Relaxed structures from a DFT study of GaN (P63mc) with Mn on 2.78% of the Ga sites (1.2×10²¹ cm⁻³); periodic array of neutral dopants, at the undoped r2SCAN lattice

They can include metastable forms, forms that only their symmetry keeps from distorting, and reference structures, such as a clean host or a free molecule. Many lattices were held, and may come from another functional.

A doped cell (35 Ga, 1 Mn and 36 N atoms), relaxed in r2SCAN on the undoped crystal's lattice:
72
Lattice="4.7758 -8.2719 0 -4.7758 -8.2719 0 0 0 -10.3689" pbc="T T T"
Ga 0 -3.676 -10.367
N 0 -14.706 -8.422
N -1.591 -11.949 -8.415
N 1.591 -11.949 -8.415
N -3.184 -9.19 -8.415
N 0 -9.191 -8.415
N 3.184 -9.19 -8.415
N -1.593 -6.434 -8.415
N 1.593 -6.434 -8.415
N 0 -3.676 -8.414
Ga 0 -12.872 -7.773
Ga -1.592 -10.11 -7.777
Ga 1.592 -10.11 -7.777
Ga -3.188 -7.351 -7.773
Ga 0 -7.353 -7.777
Ga 3.188 -7.351 -7.773
Ga -1.592 -4.596 -7.776
Ga 1.592 -4.596 -7.776
Ga 0 -1.838 -7.776
N 0 -12.901 -5.811
N -1.592 -10.11 -5.823
N 1.592 -10.11 -5.823
N 0 -7.352 -5.823
N -3.213 -7.336 -5.811
N 3.213 -7.336 -5.811
N -1.59 -4.595 -5.822
N 1.59 -4.595 -5.822
N 0 -1.84 -5.822
Mn 0 -14.706 -5.208
Ga -1.593 -11.954 -5.18
Ga 1.593 -11.954 -5.18
Ga -3.189 -9.189 -5.18
Ga 0 -9.191 -5.183
Ga 3.189 -9.189 -5.18
Ga -1.596 -6.43 -5.18
Ga 1.596 -6.43 -5.18
Ga 0 -3.676 -5.183
N 0 -14.706 -3.278
N -1.594 -11.947 -3.23
N 1.594 -11.947 -3.23
N -3.183 -9.193 -3.23
N 0 -9.191 -3.23
N 3.183 -9.193 -3.23
N -1.59 -6.433 -3.23
N 1.59 -6.433 -3.23
N 0 -3.676 -3.229
Ga 0 -12.875 -2.607
Ga -1.592 -10.11 -2.591
Ga 1.592 -10.11 -2.591
Ga 0 -7.353 -2.591
Ga -3.19 -7.349 -2.607
Ga 3.19 -7.349 -2.607
Ga -1.592 -4.596 -2.59
Ga 1.592 -4.596 -2.59
Ga 0 -1.838 -2.59
N 0 -12.869 -0.647
N -1.592 -10.11 -0.638
N 1.592 -10.11 -0.638
N -3.185 -7.352 -0.647
N 0 -7.353 -0.638
N 3.185 -7.352 -0.647
N -1.592 -4.595 -0.637
N 1.592 -4.595 -0.637
N 0 -1.839 -0.637
Ga 0 -14.706 -0.005
Ga -1.59 -11.95 -0.002
Ga 1.59 -11.95 -0.002
Ga -3.184 -9.189 -0.002
Ga 0 -9.191 0.001
Ga 3.184 -9.189 -0.002
Ga -1.594 -6.435 -0.002
Ga 1.594 -6.435 -0.002

A doped cell (35 Ga, 1 Mn and 36 N atoms, net moment 4 μB), relaxed in r2SCAN on the undoped crystal's lattice:
72
Lattice="4.7758 -8.2719 0 -4.7758 -8.2719 0 0 0 -10.3689" pbc="T T T"
Ga -1.595 -11.946 -10.367
Ga 1.595 -11.946 -10.367
Ga -3.183 -9.194 -10.367
Ga 3.183 -9.194 -10.367
Ga -1.589 -6.433 -10.367
Ga 1.589 -6.433 -10.367
Ga 0 -3.676 -10.368
N 0 -14.706 -8.42
N -1.596 -11.947 -8.415
N 1.596 -11.947 -8.415
N -3.184 -9.195 -8.415
N 0 -9.191 -8.414
N 3.184 -9.195 -8.415
N -1.589 -6.431 -8.415
N 1.589 -6.431 -8.415
N 0 -3.676 -8.414
Ga 0 -12.865 -7.789
Ga -1.592 -10.11 -7.775
Ga 1.592 -10.11 -7.775
Ga -3.182 -7.354 -7.789
Ga 0 -7.353 -7.775
Ga 3.182 -7.354 -7.789
Ga -1.591 -4.595 -7.775
Ga 1.591 -4.595 -7.775
Ga 0 -1.839 -7.775
N 0 -12.848 -5.842
N -1.592 -10.11 -5.821
N 1.592 -10.11 -5.821
N -3.167 -7.362 -5.842
N 0 -7.353 -5.821
N 3.167 -7.362 -5.842
N -1.592 -4.596 -5.821
N 1.592 -4.596 -5.821
N 0 -1.838 -5.821
Mn 0 -14.706 -5.184
Ga -1.593 -11.95 -5.18
Ga 1.593 -11.95 -5.18
Ga -3.186 -9.192 -5.18
Ga 0 -9.191 -5.182
Ga 3.186 -9.192 -5.18
Ga -1.592 -6.432 -5.18
Ga 1.592 -6.432 -5.18
Ga 0 -3.676 -5.182
N 0 -14.706 -3.177
N -1.591 -11.949 -3.228
N 1.591 -11.949 -3.228
N -3.183 -9.19 -3.228
N 0 -9.191 -3.231
N 3.183 -9.19 -3.228
N -1.593 -6.435 -3.228
N 1.593 -6.435 -3.228
N 0 -3.676 -3.23
Ga 0 -12.868 -2.579
Ga -1.592 -10.11 -2.591
Ga 1.592 -10.11 -2.591
Ga -3.185 -7.352 -2.579
Ga 0 -7.353 -2.591
Ga 3.185 -7.352 -2.579
Ga -1.593 -4.596 -2.591
Ga 1.593 -4.596 -2.591
Ga 0 -1.837 -2.591
N 0 -12.861 -0.626
N -1.591 -10.11 -0.639
N 1.591 -10.11 -0.639
N -3.178 -7.356 -0.626
N 0 -7.353 -0.639
N 3.178 -7.356 -0.626
N -1.591 -4.595 -0.638
N 1.591 -4.595 -0.638
N 0 -1.839 -0.638
Ga 0 -14.706 -0.008
Ga 0 -9.191 0.001

A doped cell at another concentration (15 Ga, 1 Mn and 16 N atoms, net moment 4 μB), relaxed in r2SCAN on the undoped crystal's lattice:
32
Lattice="3.1839 -5.5146 0 -3.1839 -5.5146 0 0 0 -10.3689" pbc="T T T"
Ga -1.593 -6.435 -10.363
Ga 1.595 -6.435 -10.362
Ga 0.001 -3.674 -10.362
N 0.002 -9.191 -8.414
N -1.594 -6.436 -8.413
N 1.598 -6.436 -8.413
N 0.002 -3.672 -8.413
Ga 0.002 -7.35 -7.785
Ga -1.587 -4.597 -7.785
Ga 1.591 -4.597 -7.785
Ga 0.002 -1.838 -7.77
N 0.002 -7.338 -5.835
N -1.577 -4.603 -5.835
N 1.581 -4.603 -5.835
N 0.002 -1.838 -5.814
Mn 0.002 -9.191 -5.178
Ga -1.593 -6.435 -5.169
Ga 1.596 -6.435 -5.169
Ga 0.002 -3.674 -5.169
N 0.001 -9.191 -3.174
N -1.589 -6.432 -3.222
N 1.591 -6.432 -3.221
N 0.001 -3.678 -3.221
Ga 0.001 -7.354 -2.573
Ga -1.592 -4.594 -2.574
Ga 1.594 -4.594 -2.573
Ga 0.001 -1.838 -2.587
N 0.001 -7.348 -0.622
N -1.586 -4.598 -0.622
N 1.589 -4.598 -0.622
N 0.001 -1.838 -0.636
Ga 0.001 -9.191 -0.003
